Calculated properties

At the r2SCAN+D4 level, La2CI2 (P-3m1) shows a formation energy from the elements of -1.11 eV/atom.

According to r²SCAN, MoB (I41/amd) (no spin) has a formation energy from the elements of -0.53 eV/atom. As measured, MoB (I41/amd) has a formation enthalpy of -104 kJ/mol (at 298 K).

At the r²SCAN level, Mg2HgIn (I4/mmm, tetragonal) shows a flat-surface solar absorptance of 15 %, a LSPR quality factor −ε′/ε″ (λ = 300 nm) of 2.76, a 300 nm reflectivity of 81 %, a luminous transmittance in daylight (10 nm film) of 23 % and a difference in reflectivity between polarization directions at a wavelength of 300 nm of 0 points.

According to r²SCAN, HfZrO2Se2 (P4mm, tetragonal) has a theoretical Kane energy at the minimum direct band gap of 0.01 eV.

At the PBEsol, harmonic level, TiAs (titanium arsenide) (Fm-3m, cubic) shows a minimum PBEsol ω_opt at Γ (< 0 if imaginary) of 279 1/cm, an ω_max(Γ) (PBEsol, no NAC) of 279 1/cm, a lowest cell-doubling zone-boundary phonon frequency from PBEsol (imaginary frequencies given as negative) of 49 1/cm, a largest imaginary phonon frequency from PBEsol (shown as negative, 0 if none) of 0 1/cm, an upper edge of the PBEsol phonon spectrum of 294 1/cm and a PBEsol mean phonon frequency ⟨ω⟩ of 184 1/cm.

At the HSE06 level, alpha-BaCu2S2 shows a theoretical Eg of 2.03 eV. When it is measured, the band gap is 2.3 eV (α).

At the r2SCAN+rVV10 level, AgHgGaSe3 (Cc, monoclinic) shows an average volume per atom of 26.0 Å³/atom.

According to r2SCAN+D4, H2O2 (hydrogen peroxide) (P41212, tetragonal) has a magnetic moment per atom of 0.00 μ_B/atom.